[GGA-PBEsol] wurtzite AsGa: a-axis lattice constant = 4.010 Å, c = 6.610 Å, ρ_calc = 5.218 g/cc, mean distance to the closest neighbouring atom = 2.461 Å, avg. distance from Ga to its 4 NNs = 2.463 Å [lab value: a = 3.989, c = 6.564 Å (powder); AsGa (cubic, F-43m): density = 5.32 g/cm³ (298 K)]
[HSEsol] 2H-WTe2 in P63/mmc, sheet, 2 layers: calculated Eg^dir = 1.533 eV
[LAK] BaSrHfSnO6 in I-4 (remark: doubtful): hole effective mass mh* harmonically averaged over directions = 1.473 m_0
[GGA-PBEsol] hexagonal B4ReV in P-6m2, no. 187, (11-20) surface plane, 4.3 Å film: mean density of states in a window of roughly ±0.2 eV centred on EF = 0.645 states/eV per atom
[GGA-PBE] rhombohedral Ge3N8Si2Sn in R3m, no. 160, Al incorporated on the Si sublattice (Al_Si) (6-fold site), 1 in 4 (remark: doubtful: it includes the strain energy of another functional's geometry): substitution energy = 0.82 eV
[GGA-PBE] trigonal C4HfSi2Ti in P3m1, no. 156, (11-20) surface plane, 8.1 Å film: surface formation energy = 1.45 J m-2
[r²SCAN] monoclinic GeO8Si2Sn in C2/m, no. 12, neutral vacant Si site (Vac_Si), 36-atom cell: net spin magnetization integrated over the cell = 3.927 Bohr magnetons, largest atomic spin magnetic moment = 0.585 Bohr magnetons
[GGA-PBEsol] SrTaNO2 in C2/m, neutral Ta vacancy (site 2 of 3), 40-atom cell: average nearest-neighbor outward relaxation at the defect site = 0.130 Å, greatest distance moved by any host atom = 0.284 Å
[optB88-vdW] trigonal GaIn5N6 in P31m, no. 157, (10-10) surface plane, 10.4 Å film: ionization energy = 5.51 eV
[LDA] trigonal BaMg2Sb2 in P-3m1, no. 164, (10-11) surface plane, 14.9 Å film: calculated Eg^dir = 1.003 eV
[revPBE] bcc W: atomic volume = 16.3 A^3/atom [lab value: volume = 15.85 Å³/atom (diffraction)]
[GGA-PBEsol] trigonal CGeSi2 in P3m1, no. 156, P incorporated on the C sublattice (P_C), 1 in 9 (remark: doubtful): substitution energy = -0.92 eV
[r²SCAN] tetragonal C2HfTa in P4/mmm, no. 123, neutral vacant C site (Vac_C) (next to 4 Hf and 2 Ta), 32-atom cell: mean density of states in a window of roughly ±0.4 eV centred on EF = 0.254 states/eV per atom
[HSE06@PBE] orthorhombic GeO4Si in Pmn21, no. 31, (010) surface plane, 8.7 Å film: calculated band-gap energy = 5.09 eV
[r²SCAN] rhombohedral AlO3Y in R-3c, no. 167: a-axis lattice constant = 5.259 Å, c = 12.63 Å, ρ_calc = 5.396 g/cc, mean distance to the closest neighbouring atom = 1.959 Å, minimum atomic pair distance r_min = 1.887 Å [lab value: AlO3Y (orthorhombic perovskite, Pnma): density = 5.35 g/cm³]
[GGA-PBEsol] tetragonal AlBa2NbO6 in P4/mmm, no. 123, neutral vacant O site (Vac_O) (next to 1 Al and 1 Nb), 30-atom cell (remark: doubtful: the moment doesn't fit the electron count, so bands are partly filled on this k-mesh): net spin magnetization integrated over the cell = 1 Bohr magnetons, largest atomic spin magnetic moment = 0.169 Bohr magnetons
[GGA-PBEsol] R8 Ge in R-3, Al substituting for Ge (site 1 of 2), 1 in 32: a-axis lattice constant = 9.863 Å, c = 5.854 Å, average bond length at the dopant site (4 nearest neighbors) = 2.510 Å, ΔV_atom/V_atom = -0.160 %
[PET-MAD-S 1.6 (machine-learned potential)] HfSnW2O10 in Pm: atomic volume = 12.9 A^3/atom
[GGA-PBE] alpha-CoNaO2, (11-20) surface plane, 10.1 Å film (remark: doubtful: it includes the strain energy of another functional's geometry): surface formation energy = 1.58 J m-2
[r2SCAN+rVV10] monoclinic C2CoN2S2 in C2/m, no. 12, 2D form, 2 layers: ionization energy = 5.13 eV
[PET-OMat-S (machine-learned potential)] rhombohedral SSe7Sn4 in R3m, no. 160: formation enthalpy = -0.35 eV/atom
[SCAN] rhombohedral Sb2V3 in R-3m, no. 166: mean density of states in a window of roughly ±0.4 eV centred on EF = 0.706 states/eV per atom
[GGA-PBE] rhombohedral Cd2Pb3SeTe4 in R-3m, no. 166, (11-20) surface plane, 6.6 Å film: EA = 4.21 eV
[RPBE] CaCdH4O4, neutral vacant H site (Vac_H) (site 1 of 2) in a sheet, 20-atom cell (remark: doubtful): ionization energy = 4.95 eV